Calculations on PbSnF4 (C2221) (-2% biaxial strain in the (010) plane) with DFT-LDA yield a theoretical energy band gap of 3.01 eV. When unstrained PbSnF4 (fluorite, Fm-3m) is measured, the band gap is 3.5 eV (quenched to room temperature).
With HSE06@PBE, we obtain for bismuth trifluoride (Pnma, orthorhombic) (-4.5% biaxial strain in the (001) plane, other dimensions held) a theoretical energy band gap of 5.97 eV.
With PBE+D3, we obtain for AlSbO4 (P3121) a theoretical energy band gap of 2.29 eV.
With DFT (PBE), we obtain for Ir2Ni2GeSi (P-6m2) a theoretical energy band gap of 0.00 eV.
Calculations on fluorite hafnium oxide with HSE06@PBE yield a theoretical energy band gap of 5.64 eV. When HfO2 (phase not stated) is measured, the band gap is 6.0 eV (gate dielectric).
With DFT-LDA, we obtain for Pb4SeTe3 (C2/m, monoclinic) a theoretical energy band gap of 0.56 eV.
Calculations on ScPb2SbO6 (P4/mmm, tetragonal) with HSE06 hybrid DFT yield a theoretical energy band gap of 3.39 eV.
With DFT-LDA, we obtain for Sn2Si3 (Imm2) a theoretical energy band gap of 0.00 eV.
With DFT (PBE), we obtain for VNbCP (P-6m2, hexagonal) (-2.4% biaxial strain in the (10-10) plane, other dimensions held) a theoretical energy band gap of 0.00 eV.
With HSE03, we obtain for lanthanum aluminate (P3m1, trigonal) a theoretical energy band gap of 3.61 eV. Experimentally, LaAlO3 (perovskite) has a band gap of 5.6 eV (d-state bandgap).
With LAK, we obtain for TiWAl (Fmm2, orthorhombic) (-1.6% uniaxial strain along [010]) a theoretical energy band gap of 0.00 eV.
With HSE06 hybrid DFT, we obtain for Ba2TiZrO6 (P4/mmm) a theoretical energy band gap of 3.30 eV. When Ba2TiZrO6 (alloy, Pm-3m) is measured, the band gap is 3.3 eV (diffuse reflectance).
Calculations on YSc4N5 (C2/m) (+1% biaxial strain in the (001) plane) with PBE0 yield a theoretical energy band gap of 1.61 eV.
With GW (G0W0 from PBE), we obtain for Li2NbTaO6 (R-3, rhombohedral) a theoretical energy band gap of 4.03 eV.
With HSE06 hybrid DFT, we obtain for TaNbN2 (P-6) a theoretical energy band gap of 0.00 eV.
With DFT-LDA, we obtain for Sc3In2Al3N8 (C2/m, monoclinic) (C2/m order with 67% unlike pairs) a theoretical energy band gap of 1.15 eV.
With DFT (PBEsol), we obtain for RbSr3AsSe2 (P4/mmm) (-2% biaxial strain in the (001) plane) a theoretical energy band gap of 0.00 eV.
With r2SCAN+D3(BJ)-ATM, we obtain for BaCaNb2O6 (P4/mmm, tetragonal) a theoretical energy band gap of 0.00 eV.
Calculations on ScTi3C4 (Cmmm) (on the lattice of ScTi3N4) with DFT (PBE) yield a theoretical energy band gap of 0.00 eV.
With DFT-LDA, we obtain for FeNi2Se4 (Fd-3m, cubic) a theoretical energy band gap of 0.00 eV. As measured, FeNi2Se4 (C2/m) has a band gap of 0 eV (metallic, no gap).
With PBE0@PBE, we obtain for Mg3Zn5O8 (Pm) (+2.25% shear strain between [001] and [010]) a theoretical energy band gap of 4.00 eV.
Calculations on PbSi5C5Sn (P3, trigonal) with DFT (PBE) yield a theoretical energy band gap of 1.08 eV.
With DFT (PBEsol), we obtain for HfWN2 (P-6, hexagonal) (+1.5% biaxial strain in the (0001) plane) a theoretical energy band gap of 0.00 eV.
Calculations on Zn4S2SeTe (Pmm2) (-3% biaxial strain in the (010) plane) with DFT (PBEsol) yield a theoretical energy band gap of 0.99 eV.
With r2SCAN meta-GGA, we obtain for BaSr2O3 (P-3m1, trigonal) (-3% uniaxial strain along [0001]) a theoretical energy band gap of 3.15 eV.
With PW91, we obtain for In3GaSb4 (Cm, monoclinic) a theoretical energy band gap of 0.00 eV.
With DFT (PBE), we obtain for Ba3ZrTi2O9 (Cmmm, orthorhombic) (+3% uniaxial strain along [100], other dimensions held) a theoretical energy band gap of 1.90 eV.
Calculations on RhSn (P213) (+1% uniaxial strain along [110], other dimensions held) with rSCAN yield a theoretical energy band gap of 0.00 eV.
With DFT-LDA, we obtain for ruthenium monosilicide (P63/mmc, hexagonal) (started as NiAs type) a theoretical energy band gap of 0.00 eV. In experiments on RuSi (P213), the band gap is 0.31 eV (activated resistivity).
With PBE0@PBE, we obtain for InYAl2N4 (Pm, monoclinic) a theoretical energy band gap of 2.90 eV.
With HSE06@PBE, we obtain for InLiH2F2 (R3m, rhombohedral) (at 2 GPa) a theoretical energy band gap of 3.21 eV.
With r2SCAN meta-GGA, we obtain for Sc2GeHfO6 (R-3, rhombohedral) (at 3 GPa) a theoretical energy band gap of 2.87 eV.